Within PBEsol, Al₂NbSbO₈ (Cm) is found to have a theoretical lowest direct bandgap of 3.155 eV.

monoclinic GaAlO3 (C2/m) was studied in MACE-MPA-0 (machine-learned potential), where its volume equals 10.4 Å3/atom.

pyrargyrite silver thioantimonite (at 0.5 GPa) was studied in PBE, where its CBM effective mass equals 0.43 m₀.

Within PET-OMat-S (machine-learned potential), NiCu₂Al (Cmmm) is found to have a bulk elastic modulus of 142 GPa.

Within PBE, Al2NP (P3m1) (-1.5% biaxial strain in the (0001) plane) is found to have a unit cell dimension a of 3.435 Å, a cell length c of 5.844 Å, a mass density of 2.751 g/cm³, an average nearest-neighbour interatomic distance of 2.028 Å, a shortest center-to-vertex distance in the Al coordination polyhedron of 1.908 Å and a distance from Al to its farthest first-shell neighbor of 2.045 Å.

LiBaP (P-62m) (+2.4% biaxial strain in the (0001) plane) was studied in PBEsol, where its volume equals 25.6 Å3/atom.

Within MS2, Mg4HfTiO8 (P2221) is found to have a ΔEf of -3.15 eV per atom.

Within LDA, Sn₂GeSi (P3m1) is found to have a bulk elastic modulus of 61 GPa.

Within PBEsol, TiWPtAl (P4mm) is found to have a density of states within about 0.2 eV of the Fermi energy of 0.766 states/eV per atom, an average electron speed at the Fermi level of 3.491 10⁵ m/s, an isotropically averaged Drude plasma energy of 4.357 eV, an in-plane Drude plasma frequency of 4.995 eV, a Drude plasma frequency for light polarized along c of 2.656 eV and a product of resistivity and electron mean free path in the ab plane of 8.317 10⁻¹⁶ Ω m².

CdZnTe2 (R3m) (-2.25% biaxial strain in the (0001) plane, other dimensions held) was studied in PBEsol, where its theoretical Eg equals 0.90 eV.

high-temperature tetragonal niobium oxyphosphate was studied in PBEsol, where its hole eff. mass (directional harmonic avg.) equals 2.132 m₀.

Within PBE, Bi₂MnAlO₆ (P4/mmm) (at 8 GPa) is found to have a unit cell dimension a of 3.810 Å, a cell length c of 7.531 Å, a mass density of 9.050 g/cm³, an average nearest-neighbour interatomic distance of 2.041 Å and a ⟨dNN⟩ (Bi site, 12-fold coordination) of 2.684 Å.

Within LDA, BaMgC2O6 (R-3m) (started as R-3m) is found to have a ΔEf of -2.47 eV per atom. When it is measured, the formation enthalpy is -2351 kJ/mol (powder, 298.15 K, temperature dependence of the solubility product).

Within PBE+D3(BJ), TaMoSe4 (P-6m2) is found to have a density of states within about 0.2 eV of the Fermi energy of 0.436 states/eV per atom.

Mn2IrCoGe2 (P-6m2) was studied in r2SCAN, where its density of states within about 0.2 eV of the Fermi energy equals 0.347 states/eV per atom, its near-EF spin polarization equals -1.31 % and its maximum site-projected spin moment equals 3.749 μ_B.

Within PBEsol, Cr3Ge (Pm-3n) (-3% uniaxial strain along [110], other dimensions held) is found to have a density of states within about 0.2 eV of the Fermi energy of 0.717 states/eV per atom, a strain energy per atom of 15.46 meV per atom and a uniaxial stress (tension positive) of -14.78 GPa.

Within PBEsol, Li₃N (lithium nitride) (P6/mmm) (+1% uniaxial strain along [0001], other dimensions held) is found to have an average nearest-neighbour interatomic distance of 2.014 Å, a shortest center-to-vertex distance in the N coordination polyhedron of 1.944 Å and a distance from N to its farthest first-shell neighbor of 2.084 Å.

A two-dimensional structure of WSe₂ (tungsten diselenide) was studied in PET-OMat-S (machine-learned potential), where its lowest optical-branch frequency at the BZ center (negative for an imaginary mode) equals 168.0 1/cm.

Within GW (G0W0@LDA), Zn₃SeTe₂ (P3m1) is found to have a theoretical Eg of 1.21 eV.

2H-gold was studied in PBEsol, where its density of states within about 0.2 eV of the Fermi energy equals 0.299 states/eV per atom, its average electron speed at the Fermi level equals 12.90 10⁵ m/s, its GH equals 30.23 GPa, its polycrystalline Young's modulus (Hill) equals 85.72 GPa, its structural energy difference ΔE relative to the fcc phase equals 3.28 meV per atom and its ν_VRH equals 0.418. When Au (Fm-3m) is measured, the shear modulus is 27 GPa. When Au (fcc, Fm-3m) is measured, the Young's modulus is 79 GPa and the Poisson's ratio is 0.42.

Mg4GeSiO8 (I-4) was studied in SevenNet-0 (machine-learned potential), where its GH equals 40.45 GPa, its polycrystalline Young's modulus (Hill) equals 106.2 GPa, its single-crystal elastic constant C11 equals 119.0 GPa, its single-crystal elastic constant C12 equals 79.15 GPa, its single-crystal elastic constant C13 equals 75.93 GPa and its single-crystal elastic constant C33 equals 154.8 GPa.

Within PBE, GeScSbTe₄ (I-4m2) (-0.75% uniaxial strain along [001]) is found to have a unit cell dimension a of 6.029 Å, a cell length c of 11.93 Å, a mass density of 5.740 g/cm³, an average nearest-neighbour interatomic distance of 2.947 Å, a shortest center-to-vertex distance in the Te coordination polyhedron of 2.935 Å and a distance from Te to its farthest first-shell neighbor of 3.031 Å.

Within PBEsol, tetragonal lithium indium oxide (+1.2% biaxial strain in the (001) plane) is found to have a unit cell dimension a of 4.391 Å, a cell length c of 9.106 Å, a mass density of 5.816 g/cm³, an average nearest-neighbour interatomic distance of 2.171 Å, a shortest center-to-vertex distance in the Li coordination polyhedron of 2.199 Å and a distance from Li to its farthest first-shell neighbor of 2.391 Å. Measurements on unstrained LiInO2 (I41/amd) find a = 4.312, c = 9.342 Å (single crystal, diffraction).

NbReSe₄ (P-6m2) was studied in vdW-DF-cx, where its density of states within about 0.2 eV of the Fermi energy equals 0.753 states/eV per atom.